{"formula": "CGe3Si2", "sg": "Imm2", "case": "pressure: 5 GPa", "xc": "MS-B86bl", "mean atomic volume [Å3/atom]": 17.2}
{"formula": "Hg4Se5TeZn2", "sg": "P3m1", "case": "+2% (10-10) biaxial strain", "xc": "PBEsol", "mean atomic volume [Å3/atom]": 28.0}
{"formula": "AlO", "sg": "Imm2", "xc": "MACE-MPA-0 (machine-learned potential)", "mean atomic volume [Å3/atom]": 14.5}
{"formula": "ScTiN", "sg": "P-6m2", "xc": "LDA", "mean atomic volume [Å3/atom]": 13.2}
{"formula": "Cr3MnSn2", "sg": "P4mm", "xc": "rSCAN", "mean atomic volume [Å3/atom]": 14.0}
{"formula": "LuO2ScYb6", "sg": "Fm-3m", "xc": "PBEsol", "mean atomic volume [Å3/atom]": 22.2}
{"formula": "3R-GaSe", "xc": "rev-vdW-DF2", "mean atomic volume [Å3/atom]": 24.9, "measured": "GaSe (P63/mmc): volume = 24.24 Å³/atom (diffraction)"}
{"formula": "WSi5C6", "sg": "P3m1", "xc": "PET-MAD-S 1.6 (machine-learned potential)", "mean atomic volume [Å3/atom]": 10.7}
{"formula": "AlAsIn3N3", "sg": "Cm", "xc": "Hartree-Fock", "mean atomic volume [Å3/atom]": 16.7}
{"formula": "LiCuSc2Se4", "sg": "I-42m", "xc": "OFR2", "mean atomic volume [Å3/atom]": 24.5}
{"formula": "BaCaZnP2", "sg": "Cmc21", "xc": "r2SCAN", "mean atomic volume [Å3/atom]": 24.9}
{"formula": "A15 W", "case": "-0.75% (001) biaxial strain", "xc": "PET-OMat-S (machine-learned potential)", "mean atomic volume [Å3/atom]": 16.2, "measured": "unstrained W (Pm-3n): volume = 16.42 Å³/atom (diffraction)"}